DFT results

Compound; Space group; System; Functional; Remark; Result; experiment
Hg₇SeTe₆; Cm, #8; point defect Br_Te (site 2 of 6), 1 in 18; DFT-r2SCAN; -; "lattice constant a 8.035 Å; lattice constant b 4.642 Å; lattice constant c 26.34 Å; mean distance from the doped site to its 4 nearest neighbours 3.132 Å; change in volume per atom 0.817 %"; -
Ti₃Ni₅; P4/mmm, #123; -; r2SCAN+rVV10; -; formation energy -0.4 eV/atom; -
GaAlBN₃; Cc, #9; point defect v_B⁰, 36-atom cell; DFT-HSE06; doubtful: the cell, or its vacuum, may be too small for this result; "mean outward shift of the defect site's first shell of neighbours 0.394 Å; largest shift of a host atom 0.781 Å"; -
Nb₃Mo₃CN₅; P3m1, #156; point defect v_N⁰ (site 5 of 5), 48-atom cell, from the pure elements; DFT-r2SCAN; -; formation energy 2.1 eV; -
Zr₆ZnBi₂; P6̄2m, #189; -; DFT-r2SCAN; -; formation energy -0.4 eV/atom; -
MoCr4Ir; F-43m; neutral Mo-on-Ir antisite, 24-atom cell, from the pure elements; DFT-r2SCAN; -; formation energy 0.9 eV; -
SrMgZn2Ge2; P-3m1; (11-20) surface, 10.7 Å film; DFT (LDA); -; density of states within about 0.2 eV of the Fermi level 0.142 states/eV per atom; -
MgTi₄N₅(010); Immm, #71; 6.3 Å film; DFT-r2SCAN; -; density of states within about 0.2 eV of the Fermi level 0.293 states/eV per atom; -
In7P3As3Sb; Imm2; Se substituting for P (site 2 of 3), 1 in 6; DFT-r2SCAN; -; calculated gap between filled and empty levels 0.000 eV; -
Pd₂In₃; P3̄m1, #164; -; DFT-r2SCAN; doubtful: the k-mesh, or the interpolation on it, may be too coarse; "lattice constant a 4.565 Å; lattice constant c 5.532 Å"; a = 4.52, c = 5.49 Å (D5_13)
Co3Pd5Ni2; P3m1; Ag substituting for Ni (site 1 of 2), 25% Ag; DFT-PBEsol; -; "lattice constant a 2.660 Å; lattice constant c 21.27 Å; mean distance from the doped site to its 12 nearest neighbours 2.719 Å; change in volume per atom 2.285 %"; -
C54 RuAl₂(010); -; 10.0 Å film; DFT-r2SCAN; -; "mean distance to the nearest neighbour 2.554 Å; distance between the film's outermost nuclei 9.082 Å; shortest distance between two atoms 2.544 Å"; -
rhombohedral LiNbO₃; R3c, #161; -; DFT-HSE06; -; "calculated widest gap near the Fermi level 5.045 eV; calculated gap between filled and empty levels 5.045 eV"; optical gap = 3.94 eV (ferroelectric, congruent, UV-VIS absorption)
Ti₅Co₄Al(101); P4/mmm, #123; 11.3 Å film; EAM (force field); -; surface energy 1.7 J/m2; -
CsLi2H3O3; P21/m; Se substituting for O (site 2 of 3), 1 in 12; r2SCAN+rVV10; -; substitution energy 2.8 eV; -
NiAg₂Al₄; I4mm, #107; -; PET-OMat-S (machine-learned potential); -; lowest optical phonon at the zone centre (negative if imaginary) 10.44 cm⁻¹; -
Nb2Pt3S6Se4; P3m1; neutral Pt-on-S antisite (site 3 of 6), 45-atom cell; DFT (LDA); -; density of states within about 0.4 eV of the Fermi level 0.344 states/eV per atom; -
Mg4RhPd2Ag; R-3m; neutral Ag-on-Pd antisite, 32-atom cell; DFT-r2SCAN; -; "mean outward shift of the defect site's first shell of neighbours 0.022 Å; largest shift of a host atom 0.064 Å"; -
In₅N₂P₃; Cm, #8; point defect v_In⁰ (site 2 of 5), 30-atom cell, from the pure elements; DFT (LDA); doubtful: it includes the strain energy of another functional's geometry; formation energy 2.7 eV; -
ScPd₅Ag₂(100); I4/mmm, #139; 8.0 Å film; DFT-HSE06; -; calculated band gap 0.0 eV; -
LaAu5; P6/mmm; Ta substituting for La, 1 in 6; DFT-HSE06; -; density of states within about 0.4 eV of the Fermi level 0.411 states/eV per atom; -
ZrTi3PdAu; I4/mmm; -; r2SCAN+SOC; -; "density of states within about 0.4 eV of the Fermi level 0.797 states/eV per atom; energy of mixing from Zr4PdAu and Ti4PdAu in the P4/mmm structure 33.90 meV/atom"; -
Ti₄Ru₅Al(101); P4/mmm, #123; 6.0 Å film; DFT-HSE06; -; work function 3.5 eV; -
Ca₃Pt₂Ga₉; C2/m, #12; point defect v_Ca⁰ (12-fold site), 28-atom cell, from the pure elements; r2SCAN+SOC; doubtful: it includes the strain energy of another functional's geometry; formation energy 2.3 eV; -